cobalt(II) selenide in P6$_3$/mmc, under uniaxial strain of -2.4% in the [0001] direction | GGA-PBEsol | a-axis lattice constant 3.576 Å | length of lattice vector c 4.981 Å | density ρ 8.304 g/cc | avg. NN distance r$_{NN}$ 2.411 Å | shortest center-to-vertex distance in the Co coordination polyhedron 2.411 Å | distance from cobalt to the furthest atom in its first coordination sphere 2.490 Å; vs measured: unstrained CoSe (NiAs type, P63/mmc): a = 3.629, c = 5.301 Å, density = 7.65 g/cm³
HfPdNi$_2$Ge$_2$ in P4mm | GGA-PBEsol | a-axis lattice constant 3.727 Å | length of lattice vector c 6.210 Å | density ρ 10.54 g/cc | avg. NN distance r$_{NN}$ 2.448 Å | shortest center-to-vertex distance in the Pd coordination polyhedron 2.539 Å | distance from palladium to the furthest atom in its first coordination sphere 2.876 Å
In$_5$N$_2$P$_2$As in I-4m2, under biaxial strain of -1% in the (001) plane | GGA-PBEsol | a-axis lattice constant 3.905 Å | length of lattice vector c 27.93 Å | density ρ 5.762 g/cc | avg. NN distance r$_{NN}$ 2.350 Å | shortest center-to-vertex distance in the P coordination polyhedron 2.496 Å | distance from phosphorus to the furthest atom in its first coordination sphere 2.500 Å
PbHfS$_3$ in Pnma | GGA-PBE | a-axis lattice constant 9.283 Å | lattice parameter b 3.778 Å | length of lattice vector c 14.17 Å | density ρ 6.442 g/cc | avg. NN distance r$_{NN}$ 2.574 Å; vs measured: a = 8.988, b = 3.739, c = 13.924 Å (diffraction, on the paper's own axes), density = 6.84 g/cm³ (orthorhombic, X-ray density)
Zr6Fe8Cu15 in Fm-3m | GGA-PBE | a-axis lattice constant 11.79 Å
Sr$_3$DyMn$_2$O$_8$ in Amm2 | PBE+U | a-axis lattice constant 5.508 Å | lattice parameter b 5.495 Å | length of lattice vector c 12.27 Å
Ag2MnO2F in P-3m1 | PBE+U | a-axis lattice constant 3.105 Å | length of lattice vector c 18.54 Å
Cd$_3$B$_2$Pb$_3$C$_2$ in P-6m2, under 12 GPa | GGA-PBE | a-axis lattice constant 3.825 Å | length of lattice vector c 13.83 Å | density ρ 9.519 g/cc | avg. NN distance r$_{NN}$ 2.319 Å | shortest center-to-vertex distance in the Pb coordination polyhedron 2.208 Å | distance from lead to the furthest atom in its first coordination sphere 2.481 Å